C6H10O (P212121): theory against experiment

Volume. Measurements give 8.45 Å³/atom (150 K, diffraction). Calculations give 7.8 Å³/atom with r2SCAN+rVV10.